crystal	space group	system	method	remark	theoretical direct band gap [eV]	lab value
trigonal Ca2SrF6	No. 164	-	PBEsol	-	7.211	-
BaPbSn2O6	P4/mmm	-	LDA+U	-	2.098	-
monoclinic ordered Sn0.375Si0.125Ge0.5	No. 8	-0.5% equibiaxial strain in (001)	PBE0	doubtful: the k-mesh, or the interpolation on it, may be too coarse	0.479	-
orthorhombic Zr2BiKO6	No. 25	-	optB86b-vdW	-	3.313	-
titanium dioxide-II	No. 60	+0.8% uniaxial deformation along [001]	PBE	-	2.581	unstrained TiO2 (anatase, I41/amd): smallest direct gap = 3.98 eV (experiment quoted from earlier work)
rhombohedral aluminum telluride	No. 146	-	GW (G₀W₀@PBE)	-	1.706	Al2Te3 (hexagonal, P63mc): band gap = 2.3 eV
anhydrite (calcium sulfate)	No. 63	-1.6% uniaxial deformation along [100]	HSE06@PBE	-	8.689	-
orthorhombic ordered Hf0.25Ti0.75O2	No. 65	-1.5% uniaxial deformation along [010]	PBE	-	2.004	-
LaSbSc2O6	R32	-	PBE	-	1.101	-
tetragonal magnesium metagermanate	No. 99	at a pressure of 1.5 GPa	GW (G₀W₀@LDA)	-	4.670	MgGeO3 (Pbca) at ambient pressure: optical gap = 5.68 eV (polycrystal, 295 K, diffuse reflectance)
cubic lead titanate	-	-	PBE	-	1.671	-
orthorhombic ordered AlP0.875As0.125	No. 25	+2% strain along [010], no Poisson relaxation	PBE	-	1.442	-
monoclinic InSc2Y2N5	No. 8	-	PBE	-	1.473	-
Zr2N2O	P21/m	+3% biaxial strain in the (001) plane	PBE0@PBE	-	3.341	-
rhombohedral AlGa2ScO6	No. 146	-	HSEsol	-	5.435	-
cubic perovskite cesium cadmium fluoride	No. 221	-2% equibiaxial strain in (001)	PBEsol	-	4.447	-
TaNbSe5	Pmn21	-	MS2	-	0.810	-
trigonal ordered In0.5Ga0.5N	No. 156	-	LDA	-	0.485	In0.5Ga0.5N (alloy, wurtzite, P63mc): band gap = 1.75 eV (film, 295 K, optical absorption)
2H-CuScO2	-	+1.6% equibiaxial strain in (0001)	GW (G₀W₀@PBE)	-	3.561	unstrained CuScO2 (3-layer polytype, R-3m): optical gap = 3.88 eV (powder, UV-vis absorption spectra)
zinc-blende GaP	F-43m	-	HSE06	-	2.375	smallest direct gap = 2.74 eV (approximate)
trigonal ordered Sn0.125Si0.875C	No. 156	+3% strain along [11-20], no Poisson relaxation	HSE06@PBE	-	3.284	-
trigonal ScGe2SbTe5	No. 156	-	HSE06	-	0.657	-
BaSrZr2O6	P4/mmm	-2.4% biaxial strain in the (110) plane, other dimensions held	HSE06@PBE	-	5.343	-
orthorhombic ordered W0.5Mo0.5S0.5Te1.5	No. 44	-3% equibiaxial strain in (010)	r2SCAN0	-	1.666	-